First-principles data

Within PBEsol+D3(BJ), the (101) surface of CuO (space group P42/mmc) (7.7 Å film) is found to have a calculated band gap of 0.00 eV.
The (0001) surface of InGaO3 (space group R-3) (4.8 Å film) was studied in PBE0@PBE, where its calculated band gap equals 3.49 eV. Experimentally, bulk InGaO3 (β-Ga2O3 type, C2/m) has a band gap of 3.3 eV (approximate).
Within PBE, a (0001) surface slab of Ag (about 12 Å thick, with Au for the outermost Ag) is found to have a calculated band gap of 0.00 eV.
Within LDA, Nb$_{2}$SnWS$_{4}$Se$_{4}$ (space group Pmm2, No. 25) is found to have a calculated band gap of 0.00 eV.
Within HSE06@PBE, the (100) surface of HfO$_{2}$ (space group P4$_{2}$/nmc, No. 137) (7.1 Å film) is found to have a calculated band gap of 5.42 eV. When bulk HfO2 (phase not stated) is measured, the band gap is 5.68 eV (approximate value).
Sn$_{2}$GeSe$_{6}$ (space group C2/m, No. 12) was studied in HSE06 (remark: doubtful: the step to a band edge, which was taken from another method's bands, may not hold here), where its calculated band gap equals 0.61 eV.
Within LDA, VMo3Te8 (space group Pm) is found to have a calculated band gap of 0.00 eV.
The (110) surface of antifluorite Mg2Sn (space group Fm-3m) (14.3 Å film) was studied in r²SCAN, where its calculated band gap equals 0.40 eV. In experiments on bulk Mg2Sn (Fm-3m), the band gap is 0.35 eV (an indirect gap, extrapolated to 0 K).
Within HSE06@PBE, the (010) surface of BiF3 (space group Pnma) (3.6 Å film) is found to have a calculated band gap of 5.68 eV.
Ba2Pd4P2SbAs (space group I4mm) was studied in MS2, where its calculated band gap equals 0.00 eV.
The (11-20) surface of Ga2AsBi (space group R3m) (4.2 Å film) was studied in LDA, where its calculated band gap equals 1.04 eV.
Within rev-vdW-DF2, SnGe3Se4 (space group Pm) is found to have a calculated band gap of 0.56 eV.